DFT results

With DFT (r2SCAN), we obtain for orthorhombic MnFe<sub>4</sub>Si<sub>3</sub> (manganese iron silicide) in Amm2 a largest local moment of 3.23 μB, a μ<sub>0M</sub> of 1.36 T, an absolute spin polarisation at the Fermi level of 37 % and an energy by which FM order is favored over the best competing order of 8 meV per magnetic atom. Experimentally, MnFe4Si3 (alloy, P63/mcm) has a saturation moment per atom of 0.9523 μB (20 K, vibrating-sample magnetometry).
Calculations on monoclinic AgCrF<sub>4</sub> (silver chromium fluoride) in P2<sub>1</sub>/c with hybrid DFT (HSE06) (remark: the magnetic order is undecided) yield a largest local moment of 2.39 μB and a μ<sub>0M</sub> of 0.00 T.